[HSE06 hybrid DFT] Gd2Si4CN6 [P21/c]: calculated Eg^dir = 4.30 eV, calculated energy gap including spin-orbit interaction = 4.21 eV
[r2SCAN+rVV10] X1-Lu₂O₅Si: shear modulus = 54 GPa, E-modulus = 142 GPa; vs experiment: Lu2O5Si (C2/c): shear modulus 71 GPa (polycrystal, 295 K, impulse excitation), Young's modulus 176 GPa (polycrystal, 295 K, impulse excitation)